Q: What does r2SCAN give for Fr4K2I3Cl3 (P-3m1)?
A: The calculated energy band gap is 4.0 eV.

Task: estimate the SevenNet-l3i5 (machine-learned potential) result for ThS2 (Fm-3m).
Answer: volume 25 Å3/atom
As measured, ThS2 (Pnma) has a volume of 22.25 Å³/atom (diffraction).

Task: estimate the PBEsol+DMFT result for the RuRh2Pt6 (001) surface (C2/m) (7.8 Å film).
Answer: max. long-lived d moment (PM state) 0.501 μB, maximum equal-time d-shell moment 1.677 μB and quasiparticle mass renormalisation 1.236

Task: estimate the r2SCAN+rVV10 result for the Sc2Zr2O7 (110) surface (C2/m) (5.3 Å film) (remark: doubtful: it includes the strain energy of another functional's geometry).
Answer: surface energy 1.2 J m-2

Q: What does PET-OMAD-S (machine-learned potential) give for LaTiSi (P4/nmm)?
A: The volume is 22 Å3/atom.

Q: What does HSE06 give for Ti-site Nb (Nb_{Ti}) (site 2 of 2) in HfZrTi2N4 (P4mm) (1 in 8) (remark: doubtful: it includes the strain energy of another functional's geometry)?
A: The energy of substitution is 1.2 eV.

Q: What does rVV10 give for an ultrathin sheet of In5Ga3Te2Se6 (Cm) (1 layer)?
A: The cleavage energy is 0.3 J m-2.

Q: What does r2SCAN give for a neutral Os vacancy in Ba6Os2N6O (R-3) (30-atom cell)?
A: The mean outward displacement of first-shell atoms from the defect site is 0.657 Å and the maximum atomic displacement in the host lattice is 0.675 Å.

Q: What does HSE06 give for the ScNi2Ge3 (001) surface (I4/mmm) (11.9 Å film)?
A: The DOS within ~0.2 eV of EF is 0.489 states/eV per atom.

Q: What does HSE06 give for SrZnOTe (P63mc)?
A: The calculated energy band gap is 2.8 eV.

Q: What does HSE06 give for the (001) surface of Sc2S3 (Fddd) (10.9 Å film)?
A: The VBM depth below vacuum is 6.2 eV.

Task: estimate the MGGAC result for delafossite YCuO2 (R-3m).
Answer: calculated widest gap in the density of states around EF 2.781 eV and calculated gap between the highest occupied and lowest unoccupied levels 2.781 eV
Experimentally, YCuO2 (phase not stated) has an optical gap of 3.5 eV.